Computed values

Task: estimate the DFT (LDA) result for Zr3SSe3Te2 [P3m1, trigonal] (+1.2% biaxial strain in the (0001) plane).
Answer: density of states within about 0.2 eV of the Fermi level 0.234 states/eV per atom

Task: estimate the PET-OMAD-S+D3(BJ) (machine-learned potential) result for C10H6O6 [C2/c, monoclinic] (at 0.5 GPa).
Answer: volume 9 Å³/atom
Measurements on C10H6O6 (C2/c) at ambient pressure find a volume of 10.47 Å³/atom (296 K, diffraction).

Task: estimate the MACE-MPA-0 (machine-learned potential) result for FeMn5Pt6 [C2/m, monoclinic] (remark: not the ground state).
Answer: volume 15 Å³/atom

Task: estimate the HISS result for ordered TaMo0.5W0.5SiC3 [Cm, monoclinic] (+1.2% biaxial strain in the (001) plane).
Answer: density of states within about 0.4 eV of the Fermi level 0.247 states/eV per atom, energy relative to the unstrained cell 4.029 meV/atom and mean in-plane stress, positive in tension 4.475 GPa

Task: estimate the r2SCAN+rVV10 result for Mo2Sn3SSe9 [P3m1, trigonal].
Answer: formation energy -0.4 eV/atom

Q: What does PBEsol+D3(BJ) give for Cs2KRbMg2Cd2Sb4 [Fmm2] (remark: doubtful: the gap is so narrow that the bands may be inverted)?
A: The mean electron effective mass is 0.12 m_e.

Task: estimate the SCAN+rVV10 result for ZnCdMgS3 [P63mc, hexagonal].
Answer: mean electron effective mass 0.20 m_e

Q: What does DFT (r2SCAN) give for NpLi3O4 [Fmmm, orthorhombic]?
A: The net magnetic moment is 0.2 μB/atom.

Q: What does PBEsol+D3(BJ) give for ordered RbSbTe0.5Se1.5 [P1, triclinic]?
A: The calculated band gap is 1.3 eV.

Task: estimate the r2SCAN-L result for Lu3NiAl3Ge2 [P-62m].
Answer: density of states within about 0.2 eV of the Fermi level 0.447 states/eV per atom

Task: estimate the MS1 result for Ni2CoHf3Si3 [P3m1, trigonal] (+1.5% uniaxial strain along [0001]).
Answer: density of states within about 0.2 eV of the Fermi level 0.574 states/eV per atom

Q: What does SevenNet-l3i5 (machine-learned potential) give for Co2UGe2 [I4/mmm, tetragonal] (+1.6% biaxial strain in the (001) plane)?
A: The volume is 16 Å³/atom.
When unstrained Co2UGe2 (I4/mmm) is measured, the volume is 15.81 Å³/atom (diffraction).